InPd2Y [Fm-3m]
functional: DFT (r2SCAN)
remark: metallic, and in good metals electrons carry most of the heat
κel at 300 K from the Wiedemann–Franz relation: 33 W/(m·K)
ratio of bulk modulus to shear modulus: 3.33
longitudinal speed of sound: 4.20 km/s
transverse elastic wave velocity vt: 1.95 km/s
average speed of sound: 2.19 km/s
Debye characteristic temperature: 244 K
glass limit of κ_lat: 0.63 W/(m·K)

NbRh3 [Pm-3m]
functional: DFT (r2SCAN)
remark: metallic, and in good metals electrons carry most of the heat
κel at 300 K from the Wiedemann–Franz relation: 86 W/(m·K)
ratio of bulk modulus to shear modulus: 1.73
longitudinal speed of sound: 6.49 km/s
transverse elastic wave velocity vt: 3.71 km/s
average speed of sound: 4.12 km/s
Debye characteristic temperature: 504 K
glass limit of κ_lat: 1.3 W/(m·K)

ordered Ta0.5Nb0.5B [Amm2]
functional: DFT (r2SCAN)
remark: metallic, and in good metals electrons carry most of the heat
κel at 300 K from the Wiedemann–Franz relation: 76 W/(m·K)
ratio of bulk modulus to shear modulus: 1.31
longitudinal speed of sound: 7.31 km/s
transverse elastic wave velocity vt: 4.50 km/s
average speed of sound: 4.97 km/s
Debye characteristic temperature: 659 K
glass limit of κ_lat: 1.8 W/(m·K)

NiZrBC [P4/nmm]
functional: DFT (r2SCAN)
remark: metallic, and in good metals electrons carry most of the heat
κel at 300 K from the Wiedemann–Franz relation: 27 W/(m·K)
ratio of bulk modulus to shear modulus: 1.87
longitudinal speed of sound: 7.60 km/s
transverse elastic wave velocity vt: 4.24 km/s
average speed of sound: 4.72 km/s
Debye characteristic temperature: 639 K
glass limit of κ_lat: 1.8 W/(m·K)

Zr2WSi2 [P4/mbm]
functional: DFT (r2SCAN)
remark: metallic, and in good metals electrons carry most of the heat
κel at 300 K from the Wiedemann–Franz relation: 16 W/(m·K)
ratio of bulk modulus to shear modulus: 1.54
longitudinal speed of sound: 6.40 km/s
transverse elastic wave velocity vt: 3.77 km/s
average speed of sound: 4.18 km/s
Debye characteristic temperature: 484 K
glass limit of κ_lat: 1.2 W/(m·K)

CaPtGeSi2 [I4mm]
functional: DFT (r2SCAN)
remark: metallic, and in good metals electrons carry most of the heat
κel at 300 K from the Wiedemann–Franz relation: 25 W/(m·K)
ratio of bulk modulus to shear modulus: 2.44
longitudinal speed of sound: 4.93 km/s
transverse elastic wave velocity vt: 2.54 km/s
average speed of sound: 2.84 km/s
Debye characteristic temperature: 321 K
glass limit of κ_lat: 0.80 W/(m·K)

InScY2O [P4/mmm]
functional: DFT (r2SCAN)
remark: metallic, and in good metals electrons carry most of the heat
κel at 300 K from the Wiedemann–Franz relation: 12 W/(m·K)
ratio of bulk modulus to shear modulus: 1.69
longitudinal speed of sound: 5.31 km/s
transverse elastic wave velocity vt: 3.06 km/s
average speed of sound: 3.39 km/s
Debye characteristic temperature: 370 K
glass limit of κ_lat: 0.85 W/(m·K)

NiZr4Ge [I422]
functional: DFT (r2SCAN)
remark: metallic, and in good metals electrons carry most of the heat
κel at 300 K from the Wiedemann–Franz relation: 7.4 W/(m·K)
ratio of bulk modulus to shear modulus: 3.56
longitudinal speed of sound: 4.84 km/s
transverse elastic wave velocity vt: 2.19 km/s
average speed of sound: 2.47 km/s
Debye characteristic temperature: 274 K
glass limit of κ_lat: 0.71 W/(m·K)

AuTaTi [P4/nmm]
functional: DFT (r2SCAN)
remark: metallic, and in good metals electrons carry most of the heat
κel at 300 K from the Wiedemann–Franz relation: 24 W/(m·K)
ratio of bulk modulus to shear modulus: 2.64
longitudinal speed of sound: 4.31 km/s
transverse elastic wave velocity vt: 2.16 km/s
average speed of sound: 2.43 km/s
Debye characteristic temperature: 280 K
glass limit of κ_lat: 0.72 W/(m·K)

Nb4SiC2P [P-6m2]
functional: DFT (r2SCAN)
remark: metallic, and in good metals electrons carry most of the heat
κel at 300 K from the Wiedemann–Franz relation: 30 W/(m·K)
ratio of bulk modulus to shear modulus: 1.71
longitudinal speed of sound: 7.66 km/s
transverse elastic wave velocity vt: 4.39 km/s
average speed of sound: 4.88 km/s
Debye characteristic temperature: 606 K
glass limit of κ_lat: 1.6 W/(m·K)

LaAl3Si [I4mm]
functional: DFT (r2SCAN)
remark: metallic, and in good metals electrons carry most of the heat
κel at 300 K from the Wiedemann–Franz relation: 30 W/(m·K)
ratio of bulk modulus to shear modulus: 2.41
longitudinal speed of sound: 5.50 km/s
transverse elastic wave velocity vt: 2.84 km/s
average speed of sound: 3.18 km/s
Debye characteristic temperature: 348 K
glass limit of κ_lat: 0.84 W/(m·K)

tetragonal Al3Zr
functional: DFT (r2SCAN)
remark: metallic, and in good metals electrons carry most of the heat
κel at 300 K from the Wiedemann–Franz relation: 72 W/(m·K)
ratio of bulk modulus to shear modulus: 1.21
longitudinal speed of sound: 7.48 km/s
transverse elastic wave velocity vt: 4.69 km/s
average speed of sound: 5.16 km/s
Debye characteristic temperature: 595 K
glass limit of κ_lat: 1.4 W/(m·K)
experiment: Debye temperature = 577 K (single crystal, 295 K, from elastic constants, ultrasonic velocities)